compound	symmetry	case	experimental value	theory	remark	result
indium gallium aluminum phosphide (In₃Ga₂Al₃P₈)	Pm, no. 6	thallium-on-indium substitution (site 2 of 3), 16.7% Tl-doped	-	DFT-LDA	-	calculated largest gap near EF 0.975 eV; calculated highest occupied to lowest unoccupied eigenvalue gap 0.975 eV
Ag₃NaK₂C₆N₆	P3̄1m, no. 162	boron-on-carbon substitution, site fraction 1/12	-	DD-RSH-CAM	doubtful	calculated largest gap near EF 3.155 eV
Zn₂Cd₂SeTe₃	P4̄m2, no. 115	-	-	hybrid DFT (HSE06)	-	calculated largest gap near EF 1.633 eV; calculated highest occupied to lowest unoccupied eigenvalue gap 1.633 eV
monoclinic VLaO₄	-	phosphorus-on-vanadium substitution, 12.5% P-doped	undoped VLaO4 (monoclinic monazite, P21/c): band gap 3.5 eV (powder)	TASK	-	calculated largest gap near EF 4.366 eV; calculated highest occupied to lowest unoccupied eigenvalue gap 4.366 eV
K2LiGaF6	Fm-3m	Ag substituting for K, 1 in 6	-	HISS	-	calculated largest gap near EF 7.082 eV; calculated highest occupied to lowest unoccupied eigenvalue gap 7.082 eV
Rb2CaMgSb2	P-4m2	neutral Rb vacancy, 24-atom cell	-	WC	-	calculated largest gap near EF 1.069 eV; calculated highest occupied to lowest unoccupied eigenvalue gap 0.000 eV
Al₇P₅As₂	R3m, no. 160	tellurium-on-arsenic substitution (site 1 of 2), site fraction 1/8	-	hybrid DFT (HSE06)	-	calculated largest gap near EF 1.917 eV; calculated highest occupied to lowest unoccupied eigenvalue gap 0.000 eV
MoWS₂Se₂	-	arsenic-on-sulfur substitution (next to 2 Mo and 1 W) in a sheet, site fraction 1/12	-	N12	-	calculated largest gap near EF 1.411 eV; calculated highest occupied to lowest unoccupied eigenvalue gap 0.000 eV
GeSb4S7	P21/m	Cl substituting for S (site 6 of 7), 1 in 28	-	DFT-LDA	-	calculated largest gap near EF 0.745 eV; calculated highest occupied to lowest unoccupied eigenvalue gap 0.000 eV
β-AlAgO₂	-	indium-on-aluminum substitution, site fraction 1/8	undoped AlAgO2 (Pna21): band gap 2.83 eV	hybrid DFT (HSE06)	-	calculated largest gap near EF 2.134 eV; calculated highest occupied to lowest unoccupied eigenvalue gap 2.134 eV
In2PAs	Cc	neutral As-on-P antisite (site 2 of 2), 32-atom cell	-	DFT (r2SCAN)	-	calculated largest gap near EF 0.508 eV; calculated highest occupied to lowest unoccupied eigenvalue gap 0.508 eV
Al₄GaPAs₄	Cm, no. 8	tellurium-on-arsenic substitution (site 4 of 4), site fraction 1/16	-	vdW-DF-cx	-	calculated largest gap near EF 1.276 eV; calculated highest occupied to lowest unoccupied eigenvalue gap 0.000 eV